First-principles data

At the LAK level, a rock salt SrSe(110) slab (6.6 Å thin film) shows an ionization potential of 3.98 eV.
At the r²SCAN level, a SC16 AlAs(001) slab (7.0 Å thin film) shows an ionization potential of 5.86 eV. As measured, AlAs (F-43m) has an ionisation energy of 6 eV.
At the HSE06@PBE level, a 2D form of MoSeTe (space group R3m, rhombohedral) (number of layers: 2) (remark: doubtful) shows an ionization potential of 4.26 eV.
According to GGA-PBE, an ordered Cs0.75Rb0.25Br0.5I0.5(10-10) slab (space group R-3m, rhombohedral) (6.0 Å thin film) has an ionization potential of 4.70 eV.
According to HSE06, a sheet of GeBiSbSe4 (space group R3m) (1 layer) (remark: doubtful) has an ionization potential of 5.25 eV.
At the HSE03 level, a neutral selenium-on-sulfur antisite (site 2 of 3) in a sheet of Hf2ZrSeS5 (36 atoms/cell) shows an ionization potential of 6.56 eV.
At the PBE+D3(BJ) level, a sheet of SnPtS4 (space group C2/m) (3 layers) shows an ionization potential of 5.99 eV.
At the r²SCAN level, an ordered In0.8Ga0.2P(100) slab (space group Imm2, orthorhombic) (4.1 Å thin film) shows an ionization potential of 5.63 eV.
According to r2SCAN+rVV10, a sheet of Sb2Te3 (space group Pnma) (3 layers) has an ionization potential of 4.58 eV.
According to RPBE, an Al4SiO8(001) slab (space group C2/m, monoclinic) (22.1 Å thin film) has an ionization potential of 6.43 eV.
At the LDA level, a SiO2(010) slab (space group Pna2_1, orthorhombic) (14.2 Å thin film) shows an ionization potential of 8.40 eV. In experiments on SiO2 (amorphous), the ionisation energy is 9.4 eV.
According to HSE06@PBE, the (110) surface of zinc-blende ZnSe (space group F-43m) (12.0 Å film) has an ionization potential of 6.34 eV. As measured, it has an ionisation energy of 6.82 eV ((110) face).